Simulation summary

SnTiTe4 (P2/m, #10) (+2% [010] uniaxial strain) was studied in r2SCAN+D3(BJ)-ATM, where its N(E) within ~0.2 eV of EF equals 0.407 states/eV per atom, its strain energy Es equals 2.710 meV per atom and its σ_uniaxial (tensile > 0) equals 1.268 GPa.

Within GGA-PBEsol, NiAs-type NiTe (P6_3/mmc, #194) (-3% [0001] uniaxial strain) is found to have a N(E) within ~0.2 eV of EF of 0.608 states/eV per atom, a strain energy Es of 6.939 meV per atom and a σ_uniaxial (tensile > 0) of -4.186 GPa.

Ti2Hf2CN3 (Pmm2, #25) ((010) biaxial strain, ε = +1.5%) was studied in GGA-PBE, where its N(E) within ~0.2 eV of EF equals 0.370 states/eV per atom, its strain energy Es equals 8.119 meV per atom and its average in-plane stress (tensile positive) equals 7.882 GPa.

Within GGA-PBEsol, Ga3Cd5 (Pmmm, #47) (in the unit cell of In5Ga3) is found to have a N(E) within ~0.2 eV of EF of 0.397 states/eV per atom.

SnSi3Ge4 (P3m1, #156) was studied in GGA-PBE, where its N(E) within ~0.2 eV of EF equals 0.027 states/eV per atom.

RuW (R-3m, #166) was studied in r²SCAN, where its N(E) within ~0.2 eV of EF equals 0.900 states/eV per atom and its average Fermi velocity equals 5.752 10⁵ m/s.

MoBaO3 (Pm-3m, #221) (in the unit cell of BaBiO3) was studied in RPBE, where its N(E) within ~0.2 eV of EF equals 0.660 states/eV per atom.

MnB2 (P6/mmm, #191) was studied in optB88-vdW (remark: not the ground state), where its N(E) within ~0.2 eV of EF equals 0.330 states/eV per atom, its average Fermi velocity equals 4.691 10⁵ m/s, its spin polarisation of the electronic states near the Fermi level equals 0.97 % and its largest local magnetic moment (spin contribution) equals 1.817 μB. In experiments on it, the ordered moment is 2.6 μB (for Mn, 77 K).

Within GGA-PBEsol, BiP3Se2Te4 (Imm2, #44) (pressure: 2 GPa) is found to have a N(E) within ~0.2 eV of EF of 0.521 states/eV per atom.

Within revPBE, fcc Rh is found to have a N(E) within ~0.2 eV of EF of 1.400 states/eV per atom, an average Fermi velocity of 5.748 10⁵ m/s, an isotropic shear modulus μ (Hill approximation) of 146.9 GPa, a VRH-averaged elastic modulus E of 367.0 GPa, an elastic stiffness c11 of 391.5 GPa and an elastic stiffness c12 of 169.9 GPa. Experiment gives it a shear modulus of 150 GPa (298 K), a Young's modulus of 379 GPa (fcc, 293 K), a C11 of 413 GPa (fcc, 300 K) and a C12 of 194 GPa (fcc, 300 K).

Within r²SCAN, C15 Mo2Zr (Fd-3m, #227) (-0.8% [110] uniaxial strain) is found to have a N(E) within ~0.2 eV of EF of 0.511 states/eV per atom, a strain energy Es of 0.698 meV per atom and a σ_uniaxial (tensile > 0) of -1.439 GPa.

Within PW91, Sn4SSe2Te (Pm, #6) (in the unit cell of Ge4SSe2Te) (remark: doubtful) is found to have a N(E) within ~0.2 eV of EF of 0.064 states/eV per atom.

CuCdO2 (P3m1, #156) was studied in LDA, where its N(E) within ~0.2 eV of EF equals 0.724 states/eV per atom and its average Fermi velocity equals 1.923 10⁵ m/s.

Within GGA-PBE, FeCoB2 (Pmn21) (+1.5% biaxial strain in the (001) plane, other dimensions held) is found to have a N(E) within ~0.2 eV of EF of 0.602 states/eV per atom, a spin polarisation of the electronic states near the Fermi level of -65.51 %, a largest local magnetic moment (spin contribution) of 1.332 μB, a strain energy Es of 6.801 meV per atom and an average in-plane stress (tensile positive) of 9.057 GPa.

Within WC, Al3NiPt (P3m1, #156) (pressure: 16 GPa) is found to have a N(E) within ~0.2 eV of EF of 0.195 states/eV per atom.

PdPtGeSi (Pmn2_1, #31) was studied in LAK, where its N(E) within ~0.2 eV of EF equals 0.216 states/eV per atom.

Sn3Si2C3 (Pm, #6) was studied in PBE+SOC, where its N(E) within ~0.2 eV of EF equals 0.055 states/eV per atom.

Within LDA, PbTiCSn (Pmm2, #25) (pressure: 2 GPa) is found to have a N(E) within ~0.2 eV of EF of 0.557 states/eV per atom.

Within r2SCAN+rVV10, rutile RuO2 is found to have a N(E) within ~0.2 eV of EF of 0.481 states/eV per atom.

MgSn (Fm-3m, #225) was studied in r²SCAN, where its N(E) within ~0.2 eV of EF equals 0.585 states/eV per atom and its average Fermi velocity equals 10.19 10⁵ m/s.

InTaS2 (P-6m2, #187) (under uniaxial strain of +1.5% in the [1-100] direction, other dimensions fixed) was studied in AM05, where its N(E) within ~0.2 eV of EF equals 0.317 states/eV per atom and its average Fermi velocity equals 5.122 10⁵ m/s.

Within WC, Ga2PSb (P4/mmm, #123) is found to have a N(E) within ~0.2 eV of EF of 0.533 states/eV per atom and an average Fermi velocity of 8.150 10⁵ m/s.

Within GGA-PBE, WC-type NbN (P-6m2) (+1% uniaxial strain along [0001]) is found to have a N(E) within ~0.2 eV of EF of 0.109 states/eV per atom.

face-centered cubic Ir was studied in GGA-PBEsol, where its N(E) within ~0.2 eV of EF equals 0.896 states/eV per atom, its average Fermi velocity equals 8.009 10⁵ m/s, its isotropic shear modulus μ (Hill approximation) equals 244.2 GPa, its VRH-averaged elastic modulus E equals 605.9 GPa, its elastic stiffness c11 equals 648.1 GPa and its elastic stiffness c12 equals 259.2 GPa. As measured, it has a shear modulus of 220.6 GPa, a Young's modulus of 517 GPa, a C11 of 580 GPa (single crystal, 300 K) and a C12 of 242 GPa (single crystal, 300 K).